Calculated properties

AuAg9InSn (P4mm, #99), neutral Ag vacancy (V_Ag) (next to 8 Ag and 4 Au), 24-site supercell, all Δμ = 0 relative to the elemental phases; PBEsol; defect formation enthalpy ΔH_f: 0.88 eV
MgSnN2 (P3m1), (11-20) surface, 6.9 Å film; HSE03; calculated lowest direct bandgap: 1.149 eV [measured: bulk MgSnN2 (alloy, Fm-3m): band gap 2.3 eV]